AlCd3Pt3As [#25]
functional: DFT-PBEsol
volume: 17.0 Å³ per atom

SnGeSi6 [#160]
functional: PW91
volume: 22.6 Å³ per atom

LaAs3O8 [#8]
functional: SevenNet-0 (machine-learned potential)
volume: 13.5 Å³ per atom

Pb4SnS4Se [#160]
functional: DFT (LDA)
volume: 24.7 Å³ per atom

GeSi3C4 [#160], at 10 GPa
functional: PET-OMAD-S (machine-learned potential)
volume: 10.5 Å³ per atom

Ga2B3N3As2 [#8], at 4 GPa
functional: MACE-MPA-0 (machine-learned potential)
volume: 10.9 Å³ per atom

In5GaN6 [P31m], +3% uniaxial strain along [1-100]
functional: DFT (LDA)
volume: 14.5 Å³ per atom

Si3H [#164], -2% biaxial strain in the (0001) plane
functional: rev-vdW-DF2
volume: 17.6 Å³ per atom

Si2GeSn [R3m], +1% uniaxial strain along [0001]
functional: DFT-PBEsol
volume: 24.5 Å³ per atom

CuAu-ordered AlGaN2 [#115]
functional: CHGNet 0.3.0 (machine-learned potential)
volume: 11.2 Å³ per atom

SnGeSTe [#8]
functional: DFT-PBE
volume: 27.2 Å³ per atom

KBBF (Be2KBO3F2)
functional: DFT-PBE
volume: 12.4 Å³ per atom
lab value: volume 11.78 Å³/atom (diffraction)

In2GaP2Sb [Imm2]
functional: DFT (LDA)
volume: 25.7 Å³ per atom

pyrite-type CdS2
functional: DFT-PBEsol
volume: 20.7 Å³ per atom

HfPbO3 [#99]
functional: DFT (LDA)
volume: 13.7 Å³ per atom
lab value: HfPbO3 (Pbam): volume 14.12 Å³/atom (diffraction)

LiNa4KSb2 [#166]
functional: DFT-PBEsol
volume: 29.5 Å³ per atom

monoclinic ScNa3F6, +1% biaxial strain in the (001) plane
functional: PET-OMat-S (machine-learned potential)
volume: 13.8 Å³ per atom
lab value: unstrained ScNa3F6 (P21/c): volume 13.20 Å³/atom (diffraction)

Al2GaAs3 [#156], +1.6% uniaxial strain along [1-100]
functional: MS2
volume: 23.2 Å³ per atom

InNaS2 [#33]
functional: DFT (r2SCAN)
volume: 27.0 Å³ per atom
lab value: InNaS2 (R-3m): volume 20.76 Å³/atom (diffraction)

Ru2TaTi [#123], -1% biaxial strain in the (001) plane
functional: DFT-PBEsol
volume: 14.6 Å³ per atom

Ni4SiGe3 [#107]
functional: MACE-MPA-0 (machine-learned potential)
volume: 12.8 Å³ per atom

PbCdI4 [P4/mmm]
functional: PET-MAD-S 1.6 (machine-learned potential)
volume: 38.6 Å³ per atom

InGa2AlO6 [R3]
functional: DFT-PBEsol
volume: 10.1 Å³ per atom

H2Cd2SiO5 [#44]
functional: DFT (r2SCAN)
volume: 14.0 Å³ per atom

TiNiGe [Pnma], +2.4% biaxial strain in the (010) plane
functional: DFT-PBEsol
volume: 13.8 Å³ per atom

Ca2ZrHfO6 [Fm-3m]
functional: MACE-MPA-0 (machine-learned potential)
volume: 14.1 Å³ per atom

Mo3WN4 [#186]
functional: AM05
volume: 9.9 Å³ per atom

InS [#12], +1% biaxial strain in the (010) plane
functional: DFT (LDA)
volume: 22.4 Å³ per atom
lab value: unstrained InS (Pnnm): volume 23.29 Å³/atom (diffraction)

Si4Ge3C [#215], +2% uniaxial strain along [111]
functional: DFT-PBE
volume: 18.7 Å³ per atom

B2 AlPd [#221], +1% biaxial strain in the (110) plane
functional: DFT-PBE
volume: 14.7 Å³ per atom

HfF2I2 [Cmmm], at 0.5 GPa
functional: PET-OMAD-S+D3(BJ) (machine-learned potential)
volume: 28.8 Å³ per atom

SnSi5C4Ge2 [Cm]
functional: DFT-PBEsol
volume: 14.2 Å³ per atom